kagome iron monostannide [No. 191] by r²SCAN (remark: not the ground state; doubtful) → atomic volume 18.3 Å^3/atom; vs experiment: volume 18.15 Å³/atom (diffraction)
ordered InTe0.5S0.5 [No. 46], (001) in-plane biaxial strain of -2.4% by GGA-PBEsol → atomic volume 27.0 Å^3/atom
ordered In0.75Ga0.25P [No. 215] by LDA → atomic volume 23.3 Å^3/atom
ThNi2 [Fd-3m] by LDA → E_form -0.38 eV/atom
MoNbCN [No. 160], P = 6 GPa by GGA-PBE → a-axis length 3.118 Å, lattice parameter c 15.20 Å, density 8.366 g/cm³, nearest-neighbor distance averaged over all atoms 2.135 Å, shortest Nb nearest-neighbour distance 2.182 Å, maximum first-shell Nb–neighbour separation r_max 2.201 Å
MgZnGeO4 [No. 74], +2% [100] uniaxial strain, lateral dimensions fixed by MACE-MPA-0 (machine-learned potential) → elastic strain energy 3.517 meV per atom, tension-positive uniaxial stress 5.054 GPa
NiV2S4 [No. 12], +3.38% shear, axes [100] and [010] by GGA-PBE → near-Fermi-level density of states (DOS, window half-width ≈ 0.2 eV) 0.784 states/eV per atom, elastic strain energy 2.179 meV per atom, shear component of the stress tensor 1.390 GPa
FeOsBi2I2 [P2/m], +3% biaxial strain in the (100) plane by SevenNet-0 (machine-learned potential) → atomic volume 27.5 Å^3/atom
CoAg4 [No. 2] by GGA-PBEsol → near-Fermi-level density of states (DOS, window half-width ≈ 0.4 eV) 0.842 states/eV per atom, largest local magnetic moment (spin contribution) 1.767 μ_B
GeSiO4 [P1], C2 order with 75% unlike pairs by GGA-PBE (remark: doubtful) → nearest-neighbor distance averaged over all atoms 1.669 Å
Li2NbVF6 [No. 146], +3.38% shear, axes [0001] and [11-20] by LDA (remark: doubtful) → hole effective mass m_h* harmonically averaged over directions 2.883 m_0, elastic strain energy 1.610 meV per atom, shear component of the stress tensor 1.531 GPa
tritin tetranitride [No. 220] by GGA-PBEsol → density 6.684 g/cm³, nearest-neighbor distance averaged over all atoms 2.058 Å, a-axis length 7.426 Å, smallest separation between any tin atom and another atom 2.058 Å; vs experiment: Sn3N4 (γ, spinel, Fd-3m): density 7.42 g/cm³
zinc-blende indium monoarsenide, +1.5% [111] uniaxial strain by PBE0 → theoretical min. direct gap 0.393 eV; vs experiment: unstrained InAs (cubic, F-43m): band gap 0.36 eV (300 K)
BAlP2 [No. 115], +1.5% shear, axes [110] and [001] by GGA-PBEsol → elastic strain energy 0.947 meV per atom, shear component of the stress tensor 1.304 GPa
thallium monochloride [No. 225] by HSE → theoretical VBM–CBM gap 3.16 eV; vs experiment: TlCl (cubic, Pm-3m): band gap 3.2 eV
sodium lanthanum titanate [No. 121], -2.25% [001] uniaxial strain, lateral dimensions fixed by GGA-PBE → elastic strain energy 6.518 meV per atom, tension-positive uniaxial stress -8.255 GPa
MoRuN2 [Cmc21], +2% biaxial strain in the (001) plane by GGA-PBE → atomic volume 10.2 Å^3/atom
platinum dibismuthide [No. 157] by PBE+D3(BJ) → atomic volume 25.3 Å^3/atom; vs experiment: PtBi2 (Pa-3): volume 25.09 Å³/atom (diffraction)
Sr2Ca2Fe4Ge3 [No. 63] by GGA-PBE → E_form -0.17 eV/atom
ordered Ba0.5Sr0.5HfO3 [No. 225], (001)-plane biaxial strain: +3%, cell clamped out of plane by HSE06@PBE → theoretical VBM–CBM gap 5.22 eV
TiWCo6 [P4/mmm] by BLYP → theoretical VBM–CBM gap 0.00 eV
ordered Ba0.5Sr0.5TiO3 [No. 160] by GGA-PBEsol (remark: doubtful) → ε(0) 133.4; vs experiment: Ba0.5Sr0.5TiO3 (alloy, cubic, Pm-3m): static permittivity 1182 (ceramic, 298 K, at 1 kHz, grain size 0.28 um, loss tangent 1.31)
AlBNAs [No. 25] by PBE+D3(BJ) → density 3.982 g/cm³, nearest-neighbor distance averaged over all atoms 1.703 Å, a-axis length 2.715 Å, b-axis lattice constant 5.341 Å, lattice parameter c 7.287 Å, average As-site bond length (first coordination sphere) 2.108 Å
ordered Mg0.5Zn0.5O [No. 166] by GGA-PBE → hole effective mass m_h* harmonically averaged over directions 1.168 m_0
Pt4GeSi3 [R3m] by PET-OMat-S (machine-learned potential) (remark: without LO-TO splitting) → highest Γ-point phonon frequency 306 cm⁻¹
ordered Si0.5Ge0.5 [No. 40], -2% [010] uniaxial strain by GFN1-xTB (tight binding) → atomic volume 23.0 Å^3/atom
ordered Ge0.7Si0.3 [No. 160], P = 2 GPa by rSCAN → atomic volume 21.5 Å^3/atom
KNbO3 [Pm-3m], -1.6% uniaxial strain along [111] by MACE-MPA-0 (machine-learned potential) → elastic strain energy 2.327 meV per atom, tension-positive uniaxial stress -3.479 GPa
K2NiCl4 [No. 123] by optB88-vdW (remark: doubtful) → effective mass of electrons 1.83 m_0
ordered Ta0.5Nb0.5P [No. 44] by PET-OMAD-S (machine-learned potential) → ΔE relative to the Pmm2 ordered structure (25% unlike pairs) -1.517 meV per atom
NbWMoS6, sheet by LDA → work function φ 6.07 eV
Mg2Zn3S4Se [R3m], +1.5% biaxial strain in the (0001) plane by GGA-PBEsol → hole effective mass m_h* harmonically averaged over directions 0.407 m_0, elastic strain energy 3.350 meV per atom, average in-plane stress (tensile positive) 1.737 GPa